Simulation summary

PBE predicts that C4Si3Ti (P3m1) has a volume of 11 Å3/atom.
PET-OMAD-S (machine-learned potential) gives Se3W (P6/mmm) a volume of 31 Å3/atom.
rVV10 predicts that Se3SiZn (Cm) (at 1.5 GPa) has a volume of 23 Å3/atom.
PBEsol predicts that MnRh2Ti (Fm-3m) has a volume of 14 Å3/atom.
PBE gives CFeMn3Tm (P6/mmm) a volume of 13 Å3/atom.
PBEsol gives Cu6IrRh (P-6m2) (+2.4% biaxial strain in the (0001) plane) a volume of 12 Å3/atom.
PBEsol gives CGa2O (P-6m2) a volume of 12 Å3/atom.
PBE predicts that HfO2 (P42/nmc) (at 2 GPa) has a volume of 11 Å3/atom. When HfO2 (P21/c) at ambient pressure is measured, the volume is 11.53 Å³/atom (diffraction).
PET-OMat-S+D3(BJ) (machine-learned potential) gives AlN5Sc3Y (Cm) (+0.5% biaxial strain in the (010) plane) a volume of 11 Å3/atom.
PET-OMAD-S+D3(BJ) (machine-learned potential) gives AlB7N8 (Cm) (at 2 GPa) a volume of 9 Å3/atom.
SevenNet-l3i5 (machine-learned potential) gives S5SeZn6 (P3m1) a volume of 21 Å3/atom.
r2SCAN gives Ag9AuInSn (P4mm) (+2% uniaxial strain along [001]) a volume of 18 Å3/atom.